DFT results

| Formula | Symmetry | Case | Method | Result | measured |
|---|---|---|---|---|---|
| ZrZnGa₂ | P4/mmm | - | r²SCAN | density 7.44 g/cm³; cohesive energy 3.74 eV/atom; states at Fermi level 0.223 per eV per atom | - |
| AlGeSe | P2/m | - | r²SCAN | mean electron mass 0.45 electron masses | - |
| Na₂ZnSnS₄ | I-4 | - | r2SCAN+rVV10 | change of the mean refractive index with pressure 25.36 10⁻³ per GPa; largest acousto-optic figure of merit for longitudinal sound 27.41 10⁻¹⁵ s³/kg; largest Brillouin figure n⁷p²/ρv 500.1 10⁻⁹ m² s/kg | - |
| CsMg₄Ga₂Ge₂ | P4/mmm | - | r²SCAN | net moment 0.0 μB per atom | - |
| Ni₄H₃ | I-42m | - | r²SCAN | energy of formation 0.1 eV per atom | - |
| Li₂PdF₄ | C2/m | - | r²SCAN | volume 13 Å³ per atom | - |
| Li₂CuAs | P6₃/mmc | - | r²SCAN | resistivity at 300 K 38 μΩ cm | - |
| RaAc₂Te₃S₃ | P2₁/m | - | r2SCAN+rVV10 | least plasma energy over polarisations 0.11 eV; share of sunlight that a flat surface absorbs 42 %; plasmonic quality −ε1/ε2 at 1064 nm 6.71; reflectance at 1064 nm 71 %; transmittance of daylight through a film 10 nm thick 89 %; contrast of the reflectance between polarisations at 1064 nm 75 points | - |
| K₂NiP₂ | Cmcm | - | r2SCAN+rVV10 | theoretical Kane energy of the transition across the least direct gap 0.00 eV | - |
| cubic Laves phase CaPd₂ | - | - | r²SCAN | resistivity at 300 K of a square wire 8 nm wide in r2SCAN 42.2 μΩ cm | - |
| Ba2MnZn2As2O2 | I4/mmm | - | HSE06 | theoretical band gap 0.0 eV | - |
| BaCoGe₂O₆ | Pmmm | - | r2SCAN+U | density 6.19 g/cm³; energy above competing phases 324 meV/atom; states at Fermi level 0.04 per eV per atom | - |
| Be₂ZnP₂ | R3m | - | r²SCAN | energy of formation -0.3 eV per atom | - |
| NaTlSi2O5 | P21/c | temperature: 300 | Boltzmann equation in PET-MAD, on a structure that the potential relaxed and DFT didn't | share of the lattice thermal conductivity that is tunnelling between modes at 300 K by the Boltzmann equation in a learned potential 40 %; share of the heat-carrying phonons' scattering that is by four-phonon collisions at 300 K by the Boltzmann equation in a learned potential 15 %; free path beyond which half of the heat is carried at 300 K by the Boltzmann equation in a learned potential 1.5 nm | - |
| RbCdF₃ (rubidium cadmium fluoride) | Pm-3m | - | r2SCAN+rVV10 | net moment 0.0 μB per atom | - |
| InGaSe₂S | Cc | - | r²SCAN | electronic permittivity 6.42; lowest optical vibration at Γ 48 cm⁻¹; highest vibration at Γ, with the longitudinal shift 344 cm⁻¹ | - |
| BaAg₂Bi₂ | P2₁/m | - | r2SCAN+rVV10 | width of the hyperbolic range of photon energy 0.38 eV; chroma C* 4; lightness L* 72; redness a* 0.00; yellowness b* -4; least plasma energy over polarisations 1.57 eV | - |
| ludwigite-type Mg₂InO₂(BO₃) | - | - | r²SCAN | volume 10 Å³ per atom | - |
| Tl₄MoO₅ | C2 | - | r²SCAN | density 8.66 g/cm³; energy above competing phases 38 meV/atom; cohesive energy 4.15 eV/atom | - |
| Sr₂GaSbO₆ | R3 | - | HSE06 | theoretical least direct gap 5.18 eV; density 5.58 g/cm³; energy above competing phases 76 meV/atom | Sr2GaSbO6 (tetragonal, I4/m): density = 6.22 g/cm³ |
| LiBeSb | F-43m | - | HSE06 | volume 17 Å³ per atom | LiBeSb (P63mc): volume = 16.78 Å³/atom (diffraction) |
| PbMgF₆ | R-3 | - | r²SCAN | volume 14 Å³ per atom | volume = 13.88 Å³/atom (diffraction) |
| KAgTe | Pnma | - | r2SCAN+rVV10 | density 5.36 g/cm³; cohesive energy 2.93 eV/atom | - |
| tetragonal zircon BiVO4 | I41/amd | - | r²SCAN | mean electron mass 1.42 electron masses | - |
| TiNiBe4 | P-6m2 | - | r²SCAN | resistivity at 300 K of a square wire 8 nm wide in r2SCAN 22.4 μΩ cm | - |
| SrSnBi₂ | P4/mmm | - | r2SCAN+rVV10 | net moment 0.0 μB per atom | - |
| RbHSe | P21/m | - | r2SCAN+rVV10 | theoretical band gap 3.1 eV | - |
| Cu₂GaRhO₄ | R-3m | temperature: 300, mass of: Ga, mass: 102.9 | Boltzmann equation in r2SCAN, with Ga's mass set to 102.9 | mean lattice thermal conductivity at 300 K by the Boltzmann equation in r2SCAN, with one element's mass changed 31.69 W/(m K); lattice thermal conductivity in its best direction at 300 K by the Boltzmann equation in r2SCAN, with one element's mass changed 44.27 W/(m K); lattice thermal conductivity in its worst direction at 300 K by the Boltzmann equation in r2SCAN, with one element's mass changed 25.39 W/(m K); ratio of the best direction's lattice thermal conductivity to the worst's at 300 K by the Boltzmann equation in r2SCAN, with one element's mass changed 1.74; mean lattice thermal conductivity with one isotope of each element at 300 K by the Boltzmann equation in r2SCAN, with one element's mass changed 32.37 W/(m K); mean width of the phonons, as a share of their frequency, at 300 K by the Boltzmann equation in r2SCAN, with one element's mass changed 1.2 % | - |
| LiLa2SbO6 | R-3 | - | DD-r2SCANH with spin-orbit coupling | excess of the least direct gap over the band gap by DD-r2SCANH 0.25 eV | - |
| Na₃Sm₂(BO₃)₃ | Ima2 | - | r²SCAN | hydrostatic piezoelectric coefficient 2.5 pC/N; least principal strain coefficient in a field along the polar axis -1.8 pC/N; largest piezoelectric shear coefficient 35.8 pC/N; largest coupling of a shear thickness vibration 19.1 % | - |
| NaTa(BO₃)₂ | P-31c | - | r²SCAN | density 4.81 g/cm³; energy above competing phases 28 meV/atom; cohesive energy 6.57 eV/atom | - |
| VRuB₃ | Cmcm | - | r²SCAN | density 7.13 g/cm³; energy above competing phases 57 meV/atom; cohesive energy 6.46 eV/atom; states at Fermi level 0.47 per eV per atom | - |